DFT results

- FePd3B4 (Pmm2), spins up-up-down: PBEsol net spin moment 0.0 μB/atom
- NiAg4Cu3 (C2/m), on the lattice of Ag4PtCu3: PBEsol net spin moment 0.0 μB/atom
- FePb (P6/mmm, No. 191): LDA net spin moment 1.0 μB/atom
- Mg4Ce2PtCu (Amm2): r2SCAN net spin moment 0.3 μB/atom
- Mo₃VS₈ (P6̄m2, No. 187), at 3 GPa: r2SCAN+rVV10 net spin moment 0.1 μB/atom
- Nd₂CuO₄ (I4/mmm, No. 139): PBEsol net spin moment 0.8 μB/atom
- trirutile-type NiTa₂O₆: PBEsol net spin moment 0.2 μB/atom
- CaLa2CoO6 (R-3): PBEsol net spin moment 0.1 μB/atom
- BaAl₂V₂O₈ (P3̄, No. 147), on the lattice of BaAl2Zr2O8: HSE06 net spin moment 0.2 μB/atom
- cubic SrFeO₃: HLE17 net spin moment 0.8 μB/atom [observed: saturation moment per atom = 0.7 μB (in a saturating field, 4 K, pulsed-field magnetization along [111])]
- Sr₈Ir₄CoPt₃ (R3m, No. 160): PBEsol net spin moment 0.1 μB/atom
- Rb₃ErV₂O₈ (P3̄m1, No. 164), -1.2% biaxial strain in the (11-20) plane: HSE06 (remark: not the ground state) net spin moment 0.2 μB/atom